First-principles data

According to HSE06@PBE, a neutral S vacancy defect (v$_{\mathrm{S}}$) (site 4 of 4) in ordered W$_{0.5}$Mo$_{0.5}$SSe (space group P3m1) (36 atoms/cell) has a calculated widest gap near the Fermi level of 0.597 eV and a calculated gap between filled and empty levels of 0.597 eV. In experiments on W0.5Mo0.5SSe (alloy, P63/mmc), the optical gap is 1.74 eV (nanostructure, UV-Vis absorbance).
According to HSE06@PBE, a neutral O vacancy defect (v$_{\mathrm{O}}$) (next to 1 Ge and 2 Sn) in ordered Sn$_{0.75}$Ge$_{0.25}$O$_2$ (space group R$\bar{3}$) (24 atoms/cell) has a calculated widest gap near the Fermi level of 1.949 eV and a calculated gap between filled and empty levels of 1.949 eV.
According to HSEsol, anatase (titania) has a calculated widest gap near the Fermi level of 3.598 eV and a calculated gap between filled and empty levels of 3.598 eV. Measurements on TiO2 (I41/amd) find a band gap of 3.2 eV (anatase).
At the PBE level, a neutral Bi-on-Sb antisite defect (Bi$_{\mathrm{Sb}}$) (site 1 of 3) in a sheet of BiSb$_3$Se$_6$ (20 atoms/cell) shows a calculated widest gap near the Fermi level of 0.646 eV and a calculated gap between filled and empty levels of 0.646 eV.
At the rev-vdW-DF2 level, Rh incorporated on the Pt sublattice (Rh$_{\mathrm{Pt}}$) in Sn$_2$PtS$_5$Se (space group P3m1) (1 out of 4) shows a calculated widest gap near the Fermi level of 0.246 eV.
At the PBE0@PBE level, Nb incorporated on the Ta sublattice (Nb$_{\mathrm{Ta}}$) in M'-yttrium tantalate (space group P2/c) (1 out of 4) shows a calculated widest gap near the Fermi level of 6.433 eV and a calculated gap between filled and empty levels of 6.433 eV. In the lab, YTaO4 (P2/c) shows an optical gap of 5.1 eV (at an unstated temperature, from absorption and luminescence, on a powder).
According to PBEsol, a neutral Li vacancy defect (v$_{\mathrm{Li}}$) in alpha-lithia (48 atoms/cell) has a calculated widest gap near the Fermi level of 5.068 eV and a calculated gap between filled and empty levels of 0.000 eV. When undoped Li2O (Fm-3m) is measured, the band gap is 8.0 eV.
At the PBE level, N incorporated on the O sublattice (N$_{\mathrm{O}}$) (site 3 of 4) in HfSn$_3$O$_8$ (space group P2/m) (12.5% N doping) shows a calculated widest gap near the Fermi level of 0.712 eV and a calculated gap between filled and empty levels of 0.712 eV.
At the SCAN level, Hf$_2$ZrS$_3$Se$_3$ (space group P3m1) shows a calculated widest gap near the Fermi level of 0.902 eV and a calculated gap between filled and empty levels of 0.902 eV.
At the HSE06 level, vanadium incorporated on the W sublattice in 2H-tungsten diselenide (12.5% V doping, -0.5% biaxial strain in the (0001) plane) (remark: doubtful) shows a calculated widest gap near the Fermi level of 0.778 eV, a net spin moment of the cell of 0.500 μB and a largest spin moment on one atom of 0.656 μB. In the lab, WSe2 (P63/mmc) shows a band gap of 1.2 eV (n-type).
At the PW91 level, CrAsBr (space group R3m) shows a calculated widest gap near the Fermi level of 0.254 eV and a calculated gap between filled and empty levels of 0.254 eV.
At the HSE06@PBE level, Y incorporated on the Zr sublattice (Y$_{\mathrm{Zr}}$) in ordered Zr$_{0.5}$Hf$_{0.5}$O$_2$ (space group P2$_1$/m) (1 out of 4) shows a calculated widest gap near the Fermi level of 5.143 eV, a calculated gap between filled and empty levels of 0.997 eV, a net spin moment of the cell of 1 μB and a largest spin moment on one atom of 0.264 μB.
According to GFN1-xTB (tight binding), As substituting for Se (site 1 of 3) in Mo2SSe3 (space group P3m1) (1 in 12) (remark: doubtful: it relaxed to a cell whose proportions differ from the given one's by over 8%) has a calculated widest gap near the Fermi level of 0.732 eV and a calculated gap between filled and empty levels of 0.000 eV.
At the HSE06@PBE level, N substituting for P in Al4PAs2Sb (space group P-42m) (1 in 8) shows a calculated widest gap near the Fermi level of 1.066 eV and a calculated gap between filled and empty levels of 1.066 eV.
According to LDA, a neutral Sc-on-Ga antisite defect (Sc$_{\mathrm{Ga}}$) (site 3 of 3) in ScGa$_3$O$_6$ (space group R3) (40 atoms/cell) has a calculated widest gap near the Fermi level of 3.143 eV and a calculated gap between filled and empty levels of 3.143 eV.
At the LDA level, Ge3N4 (space group P31c) shows a calculated widest gap near the Fermi level of 1.983 eV and a calculated gap between filled and empty levels of 1.983 eV.
According to HSE06, a two-dimensional crystal of molybdenum ditelluride has a calculated widest gap near the Fermi level of 1.555 eV and a calculated gap between filled and empty levels of 1.555 eV.
At the HSEsol level, P substituting for O (next to 3 Sn) in Zn2Sn3O8 (space group P63mc) (1 in 16) shows a calculated widest gap near the Fermi level of 0.456 eV, a calculated gap between filled and empty levels of 0.000 eV, a net spin moment of the cell of 1 μB and a largest spin moment on one atom of 0.307 μB.
According to LDA, Y incorporated on the Zr sublattice (Y$_{\mathrm{Zr}}$) (site 2 of 2) in ordered Hf$_{0.25}$Zr$_{0.75}$O$_2$ (space group I$\bar{4}$2m) (16.7% Y doping) (remark: doubtful: the moment doesn't fit the electron count, so bands are partly filled on this k-mesh) has a calculated widest gap near the Fermi level of 4.035 eV and a calculated gap between filled and empty levels of 0.000 eV.
At the r²SCAN+D3(BJ) level, a neutral Se-on-Sn antisite in TiSnS3Se (space group P3m1) (24-atom cell) shows a calculated widest gap near the Fermi level of 0.506 eV and a calculated gap between filled and empty levels of 0.506 eV.
At the HSEsol level, Ni incorporated on the Fe sublattice (Ni$_{\mathrm{Fe}}$) in KFeSe$_2$ (space group C2/c) (1 out of 8) shows a calculated widest gap near the Fermi level of 1.277 eV, a calculated gap between filled and empty levels of 1.277 eV, a net spin moment of the cell of 2 μB and a largest spin moment on one atom of 3.610 μB.
According to SCAN, Mo incorporated on the Al sublattice (Mo$_{\mathrm{Al}}$) (site 3 of 3) in ordered Al$_{1.5}$Ga$_{0.5}$O$_3$ (space group R3) (1 out of 12) has a calculated widest gap near the Fermi level of 2.815 eV and a calculated gap between filled and empty levels of 2.308 eV. Experiment gives Al1.5Ga0.5O3 (alloy, R-3c) a band gap of 7.88 eV (film, XPS energy-loss onset).
According to HSE06@PBE, a neutral Si-on-P antisite defect (Si$_{\mathrm{P}}$) in chalcopyrite magnesium silicon phosphide (space group I$\bar{4}$2d) (32 atoms/cell) (remark: doubtful) has a calculated widest gap near the Fermi level of 1.035 eV. Measurements on undoped MgSiP2 (chalcopyrite, I-42d) find a band gap of 2.34 eV (UV-vis-NIR transmittance).
According to HSE06@PBE, Be4TeSe3 (space group P-43m) has a calculated widest gap near the Fermi level of 2.824 eV and a calculated gap between filled and empty levels of 2.824 eV.